Simulation summary

formula, symmetry, case, functional, remark, work function [eV], expt.
SbVS₄, P2/m, "free-standing 2D crystal, 1 ML", rVV10, doubtful, 5.76, -
2H-TaS₂, P6₃/mmc, "free-standing 2D crystal, 4-layer-thick film", DFT-r2SCAN, -, 6.06, TaS2 (P63/mmc): work function = 5.6 eV
ordered W₀.₅Mo₀.₅Te₂, -, free-standing 2D crystal, DFT-PBEsol, -, 4.45, -
lacunar spinel Mo₄GaS₈ (001), F4̄3m, d_slab = 4.8 Å, AM05, -, 4.62, -